Calculated properties

beta-Co by DFT (PBEsol) -> DOS within ~0.2 eV of EF 1.145 states/eV per atom, average electron speed at the Fermi level 3.726 10⁵ m/s, spin polarization near the Fermi level -73.67 %, G_VRH 118.0 GPa, Young's modulus E in the Hill approximation 305.5 GPa, elastic modulus C11 341.1 GPa; vs observed: Young's modulus = 199.7 GPa (β (fcc), 298 K), C11 = 225 GPa (298 K); Co (P63/mmc): shear modulus = 78 GPa
TiNbMo₂N₄ (Cm, no. 8) by DFT (r2SCAN) -> DOS within ~0.2 eV of EF 0.421 states/eV per atom
Ge₇C (P3m1, no. 156) by DFT (PBEsol) -> DOS within ~0.2 eV of EF 0.078 states/eV per atom
AgSe₃ (P4/mmm, no. 123) by PBE+D4 -> DOS within ~0.2 eV of EF 0.434 states/eV per atom, average electron speed at the Fermi level 10.80 10⁵ m/s
CuAlO₂ (P4mm, no. 99) by DFT-LDA -> DOS within ~0.2 eV of EF 0.282 states/eV per atom, average electron speed at the Fermi level 1.770 10⁵ m/s
ZrMoN₂ (P6̄m2, no. 187) by DFT (PBE) -> DOS within ~0.2 eV of EF 0.256 states/eV per atom, average electron speed at the Fermi level 2.214 10⁵ m/s
Ti₆InAlC₂ (P4/mmm, no. 123), +2.25% shear strain between [001] and [100] by DFT (PBEsol) -> DOS within ~0.2 eV of EF 0.622 states/eV per atom, E(ε) − E(0) 2.034 meV atom⁻¹, shear stress σs 2.025 GPa
BaScGa₈ (C2/m, no. 12) by DFT (PBEsol) (remark: doubtful) -> DOS within ~0.2 eV of EF 0.385 states/eV per atom
Co₃NiGe₄ (R3, no. 146), -1.6% biaxial strain in the (0001) plane by BLYP (remark: doubtful: the k-mesh, or the interpolation on it, may be too coarse) -> DOS within ~0.2 eV of EF 0.488 states/eV per atom
Pb₂GeSi₅ (Cmm2, no. 35) by DFT (r2SCAN) -> DOS within ~0.2 eV of EF 0.035 states/eV per atom
Cd₂BiAsSe₆ (P31m, no. 157) by DFT (r2SCAN) -> DOS within ~0.2 eV of EF 0.658 states/eV per atom
Pt₂Pd₂GeSi₃ (Pm, no. 6), +1% biaxial strain in the (001) plane, other dimensions held by DFT (PBE) -> DOS within ~0.2 eV of EF 0.286 states/eV per atom, E(ε) − E(0) 2.940 meV atom⁻¹, mean in-plane stress σ∥ (positive = tensile) 3.120 GPa
Cr₂Fe₂C (P4/mmm, no. 123) by rev-vdW-DF2 (remark: doubtful: the average over energy may be far from the value at the Fermi level itself, and can even change the other way) -> DOS within ~0.2 eV of EF 0.912 states/eV per atom
Ca₂NdIn (Fm3̄m, no. 225) by DFT (PBE) -> DOS within ~0.2 eV of EF 2.358 states/eV per atom, average electron speed at the Fermi level 1.200 10⁵ m/s, spin polarization near the Fermi level 82.97 %, highest spin magnetic moment among all atomic sites 3.466 Bohr magnetons
WZrSSe₃ (P3m1, no. 156), on the lattice of WMoSSe3 by DFT (PBE) -> DOS within ~0.2 eV of EF 0.394 states/eV per atom
MoSiC₂ (P3m1, no. 156), +2% biaxial strain in the (10-10) plane by WC (remark: doubtful: the average over energy may be far from the value at the Fermi level itself, and can even change the other way) -> DOS within ~0.2 eV of EF 0.313 states/eV per atom
SrAl₂Si₂ (P3̄m1, no. 164), at 3 GPa by DFT (PBE) -> DOS within ~0.2 eV of EF 0.136 states/eV per atom
Ca₂CuO₂Cl₂ (I4/mmm, no. 139), +1.2% shear strain between [110] and [001] by DFT (PBEsol) -> DOS within ~0.2 eV of EF 0.122 states/eV per atom, E(ε) − E(0) 0.198 meV atom⁻¹, shear stress σs 0.339 GPa
K₂TaCl₆ (Fm3̄m, no. 225) by DFT (PBEsol) -> DOS within ~0.2 eV of EF 0.786 states/eV per atom
rock-salt TiN, +1% biaxial strain in the (001) plane by DFT (PBEsol) -> DOS within ~0.2 eV of EF 0.412 states/eV per atom, average electron speed at the Fermi level 7.185 10⁵ m/s, E(ε) − E(0) 3.864 meV atom⁻¹, mean in-plane stress σ∥ (positive = tensile) 6.620 GPa
PtSi (Fm-3m) by DFT (PBEsol) -> DOS within ~0.2 eV of EF 0.413 states/eV per atom, average electron speed at the Fermi level 9.529 10⁵ m/s, G_VRH 28.05 GPa, Young's modulus E in the Hill approximation 80.09 GPa, energy relative to the Pnma phase 372.7 meV atom⁻¹
NbTaGe₂ (Pmm2, no. 25) by DFT-LDA -> DOS within ~0.2 eV of EF 0.366 states/eV per atom, average electron speed at the Fermi level 6.451 10⁵ m/s
NiRhCo₂ (P3m1, no. 156) by vdW-DF-cx -> DOS within ~0.2 eV of EF 1.176 states/eV per atom, average electron speed at the Fermi level 2.743 10⁵ m/s, spin polarization near the Fermi level -29.37 %, highest spin magnetic moment among all atomic sites 1.676 Bohr magnetons
HfTi₂C₃ (P3̄m1, no. 164) by DFT (PBE) -> DOS within ~0.2 eV of EF 0.149 states/eV per atom, direction-averaged Drude plasma frequency 3.590 eV, intraband plasma energy for polarisation parallel to the basal plane 3.537 eV, Drude ħω_p (c-axis component) 3.694 eV, mean ρ0 × λ over crystal directions 24.24 10⁻¹⁶ Ω m², (ρλ)_ab 25.32 10⁻¹⁶ Ω m²
Sr₂RuBiO₆ (P4/mmm, no. 123) by DFT (r2SCAN) -> DOS within ~0.2 eV of EF 0.301 states/eV per atom, spin polarization near the Fermi level -69.58 %, highest spin magnetic moment among all atomic sites 1.518 Bohr magnetons
Ti₂MoNi (Fm3̄m, no. 225) by DFT (PBEsol) -> DOS within ~0.2 eV of EF 0.535 states/eV per atom, average electron speed at the Fermi level 3.469 10⁵ m/s
LiZrNbAg (Pmm2, no. 25), -1% biaxial strain in the (100) plane by optB88-vdW -> DOS within ~0.2 eV of EF 0.921 states/eV per atom
TaNbC₂ (R3̄m, no. 166), -1.5% biaxial strain in the (0001) plane, other dimensions held by DFT (PBE) -> DOS within ~0.2 eV of EF 0.316 states/eV per atom, average electron speed at the Fermi level 7.888 10⁵ m/s
Cd3SnSe2Te2 (Pmmm) by DFT (PBE) -> DOS within ~0.2 eV of EF 0.165 states/eV per atom
ScTaIn₂As₂ (F222, no. 22), +2.25% biaxial strain in the (001) plane, other dimensions held by DFT (PBE) -> DOS within ~0.2 eV of EF 0.505 states/eV per atom
PdCu₅Sn₂ (Pmm2, no. 25) by RPBE -> DOS within ~0.2 eV of EF 0.308 states/eV per atom
MnVAsP (P3m1), at 3 GPa by DFT (PBEsol) -> DOS within ~0.2 eV of EF 0.695 states/eV per atom, average electron speed at the Fermi level 2.299 10⁵ m/s, spin polarization near the Fermi level 4.60 %, highest spin magnetic moment among all atomic sites 1.699 Bohr magnetons